First-principles data

Compound; Space group; Case; Functional; Computed minimum direct band gap [eV]; measured
(11-20) trigonal HgCd2S2Se surface; P3m1, trigonal; 6.3 Å film; HSE06 hybrid DFT; 2.279; -
Ge2SiN4; P21/m; -; HSE06@PBE; 4.183; -
Al2TeSe; R3m; sheet, 3 layers; r2SCAN+D3(BJ); 2.113; -
(110) chalcopyrite cadmium germanium arsenide surface; -; 6.3 Å film; HSE06+D3(BJ); 0.973; bulk CdGeAs2 (I-42d): band gap 0.53 eV (0 K)
titania(B); C2/m, monoclinic; (001) surface plane, 19.0 Å film; GGA-PBE; 2.746; bulk TiO2 (anatase, I41/amd): smallest direct gap 3.98 eV (experiment quoted from earlier work)
4H-tin(IV) sulfide; -; two-dimensional crystal, 5 layers; HSE06@PBE; 2.280; bulk SnS2 (CdI2 type (C6), P-3m1): smallest direct gap 2.88 eV (direct transition, optical absorption)
trigonal ScAlN2; P3m1, trigonal; -; DFT-LDA; 3.083; -
B2AlN3; I-4m2; -; PBE0@PBE; 5.668; -
rhombohedral GeBi2Te4; R-3m, rhombohedral; -; HSE03; 0.745; band gap 0.2 eV (0 K)
wurtzite MgTe; P63mc; -; HSE06@PBE; 3.239; band gap 3.49 eV (β, wurtzite, direct)
α-germanium monoselenide; -; -; r2SCAN+rVV10; 1.209; smallest direct gap 1.15 eV (single crystal, room-temperature absorption)
HfSSe; P2/m; sheet, 2 layers; HSE06@PBE; 1.444; -